Calculated properties

Ca$_2$SF$_2$ (I4/mmm) by HSE06 hybrid DFT → volume 16.7 Å³/atom
NaLiAu2Br4 (P2/m) by r2SCAN meta-GGA → volume 29.1 Å³/atom
thortveitite-type indium germanate by DFT (PBEsol) → volume 13.0 Å³/atom; vs expt.: volume 12.54 Å³/atom (diffraction)
ordered Cd$_{0.2}$Zn$_{0.8}$Se$_{0.6}$Te$_{0.4}$ (Imm2) by Stillinger-Weber (force field) → volume 26.0 Å³/atom
Ca$_2$Ir$_2$In (P4/mbm) by PET-OMAD-S (machine-learned potential) → volume 21.4 Å³/atom
Ca$_2$SiO$_4$ (dicalcium silicate) (C2/c) by r2SCAN+D3(BJ) → volume 13.2 Å³/atom; vs expt.: Ca2SiO4 (P21/c): volume 12.38 Å³/atom (diffraction)
Na$_5$H$_4$F (C2/m) by r2SCAN meta-GGA → volume 13.4 Å³/atom
ordered Cs$_{0.8}$K$_{0.2}$H (R$\bar{3}$m) by r2SCAN meta-GGA → volume 30.4 Å³/atom
SrZnGa (Imm2) by DFT (PBEsol) → volume 22.7 Å³/atom
Sc$_2$Mn$_3$Zn$_2$Cd$_2$ (Fmm2) by SevenNet-0 (machine-learned potential) → volume 16.4 Å³/atom
Ir5Co (P2/m) by r2SCAN meta-GGA → volume 13.7 Å³/atom
Ba$_2$Mn$_3$As$_2$O$_2$ (I4/mmm) by DFT (PBEsol) (remark: not the ground state) → volume 17.3 Å³/atom